## Sr4Be2GeSi3O14 [Cm, no. 8]
G0W0@r2SCAN (with r2SCAN's spin-orbit coupling added) results
calculated spin-orbit-corrected G0W0 minimum direct gap: 7.90 eV
smallest vertical gap minus band gap by single-shot GW including spin-orbit effects: 0.20 eV

## Ta3CN [R3m, no. 160]
GGA-PBEsol results
calculated band gap: 0.00 eV

## Ra2ZrSi2O8 [P-3, no. 147]
r²SCAN results
atomic volume: 17.6 Å³/atom

## ScHfTiN3 [Imm2, no. 44]
r²SCAN results
ΔE_f: -2.02 eV per atom

## CsK2P [P-3m1, no. 164]
r2SCAN+rVV10 results
atomic volume: 37.4 Å³/atom

## ScTi2Ru3 [P4/mmm], (101) surface
r²SCAN results
workfunction: 3.66 eV

## Li3Cu2O4 [C2/m, no. 12]
r²SCAN results
density: 4.05 g/cm3
ΔE vs. competing phases: 6 meV/atom
cohesive energy per atom: 4.08 eV per atom

## MgCo2P2 [I4/mmm, no. 139]
r²SCAN results
density: 5.33 g/cm3
cohesive energy per atom: 4.17 eV per atom
total DOS at the Fermi energy: 0.328 per eV per atom

## LiHgTaS4 [I-4]
r2SCAN, static, by perturbation theory results
largest static nonlinear optical coefficient d for parallel polarisations: 48.86 pm/V
powder-averaged static SHG coefficient: 35.76 pm/V

## ErWB4 [Pbam, no. 55]
r²SCAN results
phonon mean-free-path at a normalised accumulated thermal conductivity of 0.5 at 300 K (Peierls–Boltzmann equation, r²SCAN): 283.6 nm
τ_4ph⁻¹/τ_tot⁻¹ for heat-carrying modes (r2SCAN-BTE, T = 300 K): 2.5 %

## OsBeSi [Fdd2, no. 43]
HSE results
calculated band gap: 1.79 eV

## GaAl3N4 [Pm, no. 6]
HSE results
calculated band gap: 4.95 eV
experiment: GaAl3N4 (alloy, P63mc): band gap 5.2 eV (film, doped, 295 K, photoluminescence)

## trirutile ZnSb2O6
derived from HSE06 and from r2SCAN's bands fitted to HSE06's (with spin-orbit coupling) results
bandgap calculated with spin–orbit coupling (SOC): 2.77 eV
experiment: band gap 3.31 eV (single crystal, 295 K, UV-vis absorption edge)

## Li4NiN2 [Pmm2, no. 25]
r²SCAN results
density: 2.38 g/cm3
ΔE vs. competing phases: 181 meV/atom
cohesive energy per atom: 3.18 eV per atom
total DOS at the Fermi energy: 0.23 per eV per atom

## Be5Te4Se [Imm2]
r2SCAN+rVV10 results
atomic volume: 21.3 Å³/atom

## ZnTiMoO6 [P3, no. 143]
r2SCANh, of the electrons alone, at long wavelengths results
linear birefringence: 0.410
n: 2.248

## AlAsO4 [Cmmm]
r2SCAN, Reuss's bound at 300 K results
bulk modulus in the Reuss approximation at T = 300 K from the r2SCAN meta-GGA: 211.8 GPa
experiment: AlAsO4 (trigonal, P3121): bulk modulus 36 GPa

## CaCu3O4 [Pm-3n], (111) surface
r²SCAN results
surface energy: 1.26 J/m2

## VF4 [P21/c, no. 14]
r2SCAN+U+rVV10 results
net magnetization: 0.00 μB/atom

## Y5Ga2Pb13 [P4/mmm]
r²SCAN results
shear modulus μ: 16 GPa
elastic modulus (E): 44 GPa

## K2US4 [I4/mmm]
r²SCAN results
calculated Kane energy E_P of the lowest direct interband transition: 0.00 eV

## Na2InAlGe4 [Cc], temperature: 900, bands: hse06, carriers: electrons, doping: 19
perturbation theory (r2SCAN) results
ion-clamped dielectric constant passed to AMSET: 18.6

## MgHf(BO3)2 [R-3, no. 148]
r2SCAN, quasi-harmonic to first order results
r2SCAN-calculated average linear thermal expansivity at T = 300 K: 6.6 ppm/K
average linear thermal expansion coefficient from 300 to 1000 K calculated with r2SCAN: 8.1 ppm/K
average Grüneisen parameter at 300 K (r2SCAN): 1.06
constant-volume thermal pressure coefficient at 300 K from the r2SCAN functional: 2.79 MPa/K
linear thermal expansion coefficient along the a axis at 300 K (r2SCAN): 3.1 ppm/K
coefficient of thermal expansion α_b in the b direction at 300 K calculated with r2SCAN: 3.1 ppm/K

## wurtzite GeSi [P63mc]
r²SCAN results
r2SCAN high-frequency relative permittivity: 12.55